Simulation summary

With optPBE-vdW, we obtain for MgPd3Au12 in P4/mmm a density of states within about 0.4 eV of the Fermi level of 0.338 states/eV per atom.
With BEEF-vdW, we obtain for the Ti$_\text{W}$ defect in cubic WAl$_{12}$ in Im-3 (1 in 4) a density of states within about 0.4 eV of the Fermi level of 0.414 states/eV per atom.
Calculations on the In$_\text{Ir}$ defect in hexagonal IrAl$_{3}$ in P6$_{3}$/mmc (25% In) with HSE yield a density of states within about 0.4 eV of the Fermi level of 0.176 states/eV per atom.
With SCAN+rVV10, we obtain for NaCl-type MnN (remark: not the ground state) a density of states within about 0.4 eV of the Fermi level of 0.399 states/eV per atom, a spin polarisation near the Fermi level of 40.39 % and a largest spin moment on one atom of 3.578 μB. Measurements on MnN (theta-MnN, tetragonally distorted NaCl type, I4/mmm) find an ordered moment of 3.3 μB (for Mn, 300 K, neutron powder diffraction).
Calculations on tetragonal NbCuAl in I4mm with r²SCAN yield a density of states within about 0.4 eV of the Fermi level of 0.379 states/eV per atom.
With v2-sregTM, we obtain for orthorhombic CaPtSb in Pnma a density of states within about 0.4 eV of the Fermi level of 0.386 states/eV per atom.
With r²SCAN, we obtain for the Y$_\text{La}$ defect in rhombohedral La$_{2}$Ru$_{3}$Co in R-3m (1 in 8) a density of states within about 0.4 eV of the Fermi level of 0.943 states/eV per atom, a spin polarisation near the Fermi level of -19.40 % and a largest spin moment on one atom of 1.680 μB.
With r²SCAN, we obtain for orthorhombic Nb$_{6}$AlGaC$_{2}$ in Amm2 a density of states within about 0.4 eV of the Fermi level of 0.424 states/eV per atom and an energy of mixing from Nb3GaC and Nb3AlC in the Cmcm structure of -0.195 meV/atom.